{"compound": "LiNbO3-type O3SnZn", "space_group": "R3c", "method": "r2SCAN meta-GGA", "structural energy difference relative to the P2/c form [meV per atom]": -158.5}
{"compound": "In6IrO8Sn2", "space_group": "Fm-3m", "method": "SevenNet-0 (machine-learned potential)", "lowest optical phonon frequency at Γ (imaginary shown as negative) [1/cm]": 56.48}
{"compound": "S2Se2VW", "space_group": "P3m1", "system": "+1% isotropic strain within the (0001) plane", "method": "PBE+D3(BJ)", "a [angstrom]": 3.247, "c [angstrom]": 12.14, "crystallographic density D_x [g/cm3]": 6.843, "average nearest-neighbour interatomic distance [angstrom]": 2.425, "shortest Se–neighbor distance in the first coordination shell [angstrom]": 2.494, "longest Se bond length in the first coordination shell [angstrom]": 2.538}
{"compound": "manganochromite (Cr2MnO4)", "method": "r2SCAN meta-GGA", "maximum spin magnetic moment on a single atom [Bohr magnetons]": 4.385}
{"compound": "Pb4Mg4S7Se", "space_group": "Cm", "method": "DFT (PBEsol)", "electron band mass [mₑ]": 0.62}
{"compound": "GeS4Sb2", "space_group": "R3m", "system": "+1% strain applied along the [0001] axis", "method": "rVV10", "remark": "doubtful: the gap is so narrow that the bands may be inverted", "directionally averaged hole effective mass (harmonic mean) [mₑ]": 0.423}
{"compound": "ReS8V2W", "space_group": "P-6m2", "method": "PBE+D3(BJ)", "V/N [Å³/atom]": 16.7}
{"compound": "HfSiO4", "space_group": "C2", "method": "r2SCAN meta-GGA", "remark": "doubtful: it includes the strain energy of another functional's geometry", "E_form [eV per atom]": -3.29, "experiment": "HfSiO4 (hafnon (zircon structure), I41/amd): formation enthalpy -2050.6 kJ/mol (298 K, drop solution calorimetry)"}
{"compound": "B4Mn", "space_group": "Immm", "system": "moments aligned ferromagnetically", "method": "DFT-LDA", "density of states N(E) averaged over approximately E_F ± 0.4 eV [states/eV per atom]": 0.223, "spin polarization P close to the Fermi level [%]": 1.57, "maximum spin magnetic moment on a single atom [Bohr magnetons]": 0.470}
{"compound": "BaHgF4", "space_group": "R-3m", "method": "DFT (PBEsol)", "crystallographic density D_x [g/cm3]": 6.791, "average nearest-neighbour interatomic distance [angstrom]": 2.446, "a [angstrom]": 4.188, "mean distance d_avg of the 8 nearest atoms from the Hg site [angstrom]": 2.469}
{"compound": "AlAs2Ga2Sb", "space_group": "Cm", "system": "-1.5% strain applied along the [001] axis", "method": "PET-OMAD-S+D3(BJ) (machine-learned potential)", "V/N [Å³/atom]": 23.7}
{"compound": "Cd2OSe", "space_group": "R-3m", "method": "DFT (PBEsol)", "V/N [Å³/atom]": 17.4}
{"compound": "PtS2", "space_group": "P-3m1", "system": "+3% strain applied along the [1-100] axis", "method": "r2SCAN+rVV10", "remark": "doubtful: it relaxed to a cell whose proportions differ from the given one's by over 8%", "computed band gap [eV]": 0.54, "experiment": "unstrained PtS2 (P-3m1): band gap 0.95 eV"}
{"compound": "beta-tin Si", "method": "DFT (PBE)", "V/N [Å³/atom]": 15.4, "experiment": "Si (Fd-3m): volume 20.02 Å³/atom (diffraction)"}
{"compound": "O8Si3Sn", "space_group": "P3m1", "method": "DFT (PBE)", "computed lowest direct bandgap [eV]": 3.061}
{"compound": "N4Nb3Ta", "space_group": "Pmm2", "system": "-1% isotropic strain within the (001) plane", "method": "AM05", "computed band gap [eV]": 0.00}
{"compound": "Si3Sn", "space_group": "P3m1", "system": "pressure: 1.5 GPa", "method": "r2SCAN meta-GGA", "density of states N(E) averaged over approximately E_F ± 0.4 eV [states/eV per atom]": 0.139}
{"compound": "Cu2LiNaS2", "space_group": "Immm", "method": "MACE-MPA-0 (machine-learned potential)", "remark": "without LO-TO splitting", "highest optical phonon frequency at Γ [1/cm]": 407}
{"compound": "O6Si2Ti", "space_group": "C222", "system": "+1.5% (001) biaxial strain, out-of-plane dimension fixed", "method": "DFT (PBEsol)", "directionally averaged hole effective mass (harmonic mean) [mₑ]": 2.270, "strain-induced change in total energy [meV per atom]": 4.538, "direction-averaged in-plane stress σ_ip (positive for tension) [GPa]": 3.351}
{"compound": "wurtzite AlSb", "space_group": "P63mc", "system": "starting from the wurtzite structure", "method": "HSEsol", "computed band gap [eV]": 1.56, "experiment": "AlSb (phase not stated): band gap 1.6 eV (indirect, conduction minimum near X)"}
{"compound": "Cu12SbSn3", "space_group": "Pmm2", "method": "DFT (PBEsol)", "E_form [eV per atom]": 0.01}
{"compound": "Zr4GeSb7", "space_group": "Pm", "system": "+1.6% biaxial strain in the (001) plane", "method": "r2SCAN meta-GGA", "V/N [Å³/atom]": 24.1}
{"compound": "AlAu3InLa", "space_group": "P2/m", "method": "PET-OMat-S (machine-learned potential)", "isotropic shear modulus μ (Hill approximation) [GPa]": 30.39, "Hill-averaged Young's modulus [GPa]": 81.85, "polycrystalline Poisson's ratio ν (Hill average)": 0.347, "polycrystalline longitudinal elastic wave velocity v_l [km s⁻¹]": 3.400, "shear sound speed (polycrystalline) [km s⁻¹]": 1.647, "Debye temperature from elastic constants [K]": 198.1}
{"compound": "Br4Cs6O", "space_group": "R-3c", "method": "DFT (PBEsol)", "E_form [eV per atom]": -1.70}
{"compound": "SSn2Te", "space_group": "P4/mmm", "method": "DFT (PBE)", "V/N [Å³/atom]": 29.3}
{"compound": "WMoN2", "space_group": "Pmma", "system": "+2.4% biaxial strain in the (010) plane", "method": "PET-OMat-S (machine-learned potential)", "V/N [Å³/atom]": 10.4}
{"compound": "AlBN2", "space_group": "Amm2", "method": "PBE+D3(BJ)", "computed lowest direct bandgap [eV]": 2.640}
{"compound": "B6C6LaY", "space_group": "R3m", "method": "rev-vdW-DF2", "density of states N(E) averaged over approximately E_F ± 0.4 eV [states/eV per atom]": 0.190}
{"compound": "Mg5PbS3Se3", "space_group": "Cm", "system": "pressure: 8 GPa", "method": "DFT (PBEsol)", "V/N [Å³/atom]": 21.3}
{"compound": "CNTiV", "space_group": "R3m", "system": "-1.5% strain applied along the [0001] axis", "method": "DFT (PBE)", "computed band gap [eV]": 0.00}
{"compound": "Li2MnCl4", "space_group": "Cmmm", "system": "on the lattice of Li2CoCl4", "method": "DFT (PBE)", "computed band gap [eV]": 1.72}
{"compound": "B4Fe3Os", "space_group": "Pm", "method": "PET-OMat-S (machine-learned potential)", "lowest optical phonon frequency at Γ (imaginary shown as negative) [1/cm]": 134.4}